DFT results

Formula	Space group	System	Method	Result	observed
orthorhombic perovskite barium zirconium sulfide	-	-	rev-vdW-DF2	lattice constant a 7.108 Å; lattice constant b 9.980 Å; lattice constant c 6.986 Å	a = 7.056, b = 9.962, c = 6.996 Å (distorted perovskite (GdFeO3 type), single crystal, 100 K, Pnma setting, single-crystal X-ray diffraction, on the paper's own axes)
B2 ScPt	Pm-3m	-	B3LYP	volume 18.4 Å³/atom	volume 17.45 Å³/atom (diffraction)
HfAu₂	I4/mmm	-	vdW-DF-cx	lattice constant a 3.525 Å; lattice constant c 8.685 Å	a = 3.527, c = 8.663 Å (MoSi2 type)
Ba₂YGaTe₅	Cmc2₁	on the r2SCAN+rVV10 structure	LC-ωPBE	calculated least direct gap 5.22 eV	band gap 1.08 eV (powder, diffuse reflectance)
C14 HfMn₂	P6₃/mmc	-	rVV10	formation energy -0.29 eV/atom	formation enthalpy -61 kJ/mol (give or take 0.021, by direct synthesis calorimetry)
palladium(II) selenide	P4₂/mbc	-	DFT-PBEsol	formation energy -0.33 eV/atom	-
Fe₂BP₃O₁₂	P6₃/m	-	vdW-DF-cx	formation energy -2.02 eV/atom	-
NaSb	P2₁/c	-	PBE0	formation energy -0.41 eV/atom	formation enthalpy -62.75 kJ/mol (298.15 K, National Bureau of Standards selected value)
cerium sesquioxide	P-3m1	-	optB88-vdW	volume 15.4 Å³/atom	Ce2O3 (P321): volume 15.80 Å³/atom (diffraction)
titanium tetrabromide	Pa-3	-	PET-OMat (a learned potential that was trained on PBE), at its own relaxed structure and not DFT's	volume 47.5 Å³/atom	volume 35.67 Å³/atom (diffraction)
indium phosphide	-	-	AM05	TO phonon at Γ 294 cm⁻¹	zone-centre TO phonon 307 cm⁻¹ (300 K)
orthorhombic perovskite silver niobate	Pbcm	-	DFT-r2SCAN	formation energy -2.08 eV/atom	-